Computed values

YNi2B2C (I4/mmm) | vdW-DF-cx | bulk modulus: 196 GPa [measured: bulk modulus = 180 GPa (body-centred tetragonal borocarbide, single crystal, resonant ultrasound spectroscopy)]
Ba (Im-3m) | SCAN | a: 5.055 Å [measured: a = 5.015 Å (bcc)]
AlB2-type YB2 (P6/mmm) | r2SCANh | formation energy: -0.6 eV per atom
Ba(IO3)2·H2O (C2/c) | vdW-DF-cx | a: 13.130 Å | lattice constant b: 7.879 Å | c lattice constant: 9.058 Å | β angle: 131.83 deg [measured: b = 7.981 Å (single crystal, 295 K, single-crystal X-ray diffraction, on the paper's own axes)]
RbY(TeO3)2 (Pnma) | GGA-PBEsol | average volume per atom: 18 Å3/atom [measured: volume = 17.90 Å³/atom (298 K, diffraction)]
Fe2(SeO3)3 (P6_3/m) | GGA-PBE | a: 8.154 Å | c lattice constant: 7.493 Å [measured: a = 7.872, c = 7.326 Å (single crystal, single-crystal X-ray diffraction)]
marcasite FeTe2 (Pnnm) | r2SCANh | average volume per atom: 21 Å3/atom [measured: volume = 21.44 Å³/atom (diffraction)]
CsNO3 (P31) | BLYP | calculated smallest direct band-gap energy Eg,dir: 3.33 eV
K3B6O10Cl (R3m) | optB88-vdW | calculated smallest direct band-gap energy Eg,dir: 5.37 eV
Ru2VSi (Fm-3m) | rev-vdW-DF2 | average volume per atom: 13 Å3/atom
berthierite (FeSb2S4) | PBE0 | average volume per atom: 23 Å3/atom [measured: volume = 21.65 Å³/atom (diffraction)]
NaYTe4O10 (P4_2/nbc) | BLYP | average volume per atom: 19 Å3/atom [measured: volume = 16.82 Å³/atom (298 K, diffraction)]
anglesite (PbSO4) (Pnma) | r2SCAN meta-GGA | a: 8.454 Å | lattice constant b: 5.413 Å | c lattice constant: 6.979 Å [measured: a = 8.48 Å (synchrotron powder XRD, on the paper's own axes)]
Ca3Fe2Si3O12 (Ia-3d) | PBE0 (remark: in its own antiferromagnetic order) | net magnetization: 0.0 Bohr magnetons per atom
Th2S3 (Pnma) | revTPSS | a: 10.871 Å | lattice constant b: 3.923 Å | c lattice constant: 10.803 Å [measured: a = 10.99, b = 3.96, c = 10.85 Å (diffraction, on the paper's own axes)]
V2GeC (P6_3/mmc) | revPBE+D3 | elastic tensor component C33: 334 GPa | elastic tensor component C44: 187 GPa | elastic tensor component C66: 91.5 GPa
chalcopyrite CuAlS2 (I-42d) | r2SCAN meta-GGA | a: 5.295 Å | c lattice constant: 10.485 Å [measured: a = 5.323, c = 10.44 Å (chalcopyrite, 298 K)]
K2Mn(SO4)2·2H2O (P-1) | r2SCAN+D4 | formation energy: -1.7 eV per atom [measured: K2Mn(SO4)2(H2O)2 (phase not stated): formation enthalpy = -743.7 kcal/mol (298 K)]
beta-Ga2O3 (C2/m) | PBE0 | formation energy: -2.0 eV per atom [measured: formation enthalpy = -1083.3 kJ/mol (298 K)]
CsCl-type CsI | r2SCAN+rVV10 | highest Γ-point phonon frequency including LO-TO splitting: 92.0 cm-1 | zone-centre longitudinal optic mode frequency: 92.0 cm-1 [measured: zone-centre LO phonon = 85 cm⁻¹ (CsCl type, infrared reflectivity oscillator fit)]
MgO | PBE0 | highest Γ-point phonon frequency including LO-TO splitting: 723 cm-1 | zone-centre longitudinal optic mode frequency: 723 cm-1 [measured: zone-centre LO phonon = 718 cm⁻¹ (cubic, 298 K)]
Fe2CoGa (F-43m) | revTPSS | a: 5.642 Å
Pd2In3 (P-3m1) | PET-OMATPES (a learned potential that was trained on r2SCAN), at its own relaxed structure and not DFT's | formation energy: -0.5 eV per atom [measured: formation enthalpy = -276.2 kJ/mol, or -0.5726 eV/atom (powder, 320 K, liquid-tin solution calorimetry)]
K2CrO4 (Pnma) | rev-vdW-DF2 | formation energy: -2.2 eV per atom [measured: formation enthalpy = -1403.7 kJ/mol (298 K)]
marcasite-type RuSb2 | BLYP | longitudinal acoustic velocity (vL): 4.72 km/s | S-wave velocity VS: 2.86 km/s | Debye temperature θD: 326 K [measured: Debye temperature = 359 K (single crystal, calorimetric, specific heat)]
YAG (Y3Al5O12) | r2SCAN+rVV10 | highest Γ-point phonon frequency including LO-TO splitting: 872 cm-1
Li3N (P6/mmm), on the r2SCAN structure | evGW0 | calculated band gap Eg: 2.5 eV [measured: band gap = 2.2 eV (300 K)]
AlCl3 (C2/m) | r2SCAN0 | average volume per atom: 23 Å3/atom [measured: volume = 22.09 Å³/atom (diffraction)]
beta-NbPt3 | LAK | a: 4.956 Å | lattice constant b: 5.639 Å | c lattice constant: 9.458 Å | β angle: 100.63 deg [measured: b = 5.537 Å (on the paper's own axes)]
rocksalt LaSe (Fm-3m) | optB86b-vdW | average volume per atom: 28 Å3/atom [measured: volume = 27.60 Å³/atom (diffraction)]
monoclinic WO3 (P21/c) | MS2 | average volume per atom: 14 Å3/atom [measured: volume = 13.22 Å³/atom (diffraction)]
columbite-(Mn) (MnNb2O6) | BLYP | calculated smallest direct band-gap energy Eg,dir: 1.60 eV